Simulation summary

formula	symmetry	system	experiment	theory	result
rhombohedral AlScN2	No. 166	Si_N, 12.5% Si	-	PBE	lattice constant a 3.261 Å; lattice constant c 14.90 Å; mean distance from the doped site to its 6 nearest neighbours 2.452 Å; change in volume per atom 14.41 %
HfZr	P-6m2	Ta substituting for Hf, 5.56% Ta	-	PBE	lattice constant a 3.209 Å; lattice constant c 5.111 Å; mean distance from the doped site to its 12 nearest neighbours 3.152 Å; change in volume per atom -0.516 %
MoAl5	R-3c	-	a = 4.951, c = 26.23 Å (diffraction)	PBE	lattice constant a 4.950 Å; lattice constant c 26.31 Å
tetragonal tungstic oxide	No. 113	-	-	r2SCAN	lattice constant a 7.564 Å; lattice constant c 3.899 Å